Calculated properties

formula  space group  case  functional  result  lab value
rhombohedral LaGaO₃  -  pressurized to 15 GPa  AM05  calculated E_g^dir 4.430 eV  LaGaO3 (Pnma) at ambient pressure: band gap = 4.4 eV
K2ZrBr5I  I4mm  -  DD-RSH-CAM  calculated E_g^dir 5.002 eV  -
GaAl2As3  C2221  -  WC  calculated E_g^dir 1.352 eV  -
ordered Ga₀.₅Al₀.₅N  Pmn2₁  biaxially strained by -1.5% in the (001) plane  GGA-PBEsol  calculated E_g^dir 2.932 eV  -
cinnabar (HgS)  P3₂21  biaxially strained by -1.5% in the (101̄0) plane  LDA  calculated E_g^dir 1.276 eV  unstrained HgS (P3221): band gap = 2.27 eV (roughly, an optical gap, at an unstated temperature)
Ca₆Se₃S₂  C2/m  -  N12-SX  calculated E_g^dir 1.062 eV  -
Cu₂CdTiS₄  I4̄2m  [100] axis strained uniaxially by -0.5%  PBEsol+SOC  calculated E_g^dir 0.791 eV  -
LiGaSTe  Cc  -  HSE  calculated E_g^dir 3.035 eV; Hill shear modulus 18.91 GPa; polycrystalline Young's modulus (Hill) 48.51 GPa; Poisson's ratio (Hill) 0.282; longitudinal wave speed c_L in a polycrystal 3.957 km/s; speed of sound (shear waves, polycrystal) 2.179 km/s  -
RbLi₂BiBr₃Cl₃  P1  biaxially strained by -0.5% in the (100) plane  GW (G₀W₀@r²SCAN)  calculated E_g^dir 5.785 eV  -
Sc₂ZnGeN₄  I4̄  biaxially strained by +0.8% in the (110) plane  HSE  calculated E_g^dir 4.123 eV  -
HfGeO₄  I4₁/amd  -  B1WC  calculated E_g^dir 5.922 eV  -
MgCdSeS  P1  -  HISS  calculated E_g^dir 2.905 eV  -